DFT results

Na2Te in Fm-3m by PBEsol+D3(BJ) -> volume 30 Å³/atom; vs measured: volume = 32.42 Å³/atom (diffraction)
antifluorite rubidium selenide by SevenNet-l3i5 (machine-learned potential) -> volume 45 Å³/atom; vs measured: volume = 42.97 Å³/atom (diffraction)
Ta2PtAl5 in P4/mmm by PBEsol -> volume 16 Å³/atom
β-silicon carbide, (110) in-plane biaxial strain of +3% by PBE -> volume 11 Å³/atom; vs measured: unstrained SiC (F-43m): volume = 10.35 Å³/atom (diffraction)
Ga2BP3 in P3m1 by PBEsol -> volume 17 Å³/atom
rocksalt lead sulfide, (001) in-plane biaxial strain of +3% by r²SCAN -> volume 28 Å³/atom; vs measured: unstrained PbS (Fm-3m): volume = 26.15 Å³/atom (diffraction)
niobium arsenide in P63/mmc by PBE -> volume 18 Å³/atom; vs measured: NbAs (I41md): volume = 17.39 Å³/atom (diffraction)
tetragonal CsAuCl3 perovskite in I4/mmm by PBEsol -> volume 29 Å³/atom; vs measured: volume = 30.49 Å³/atom (diffraction)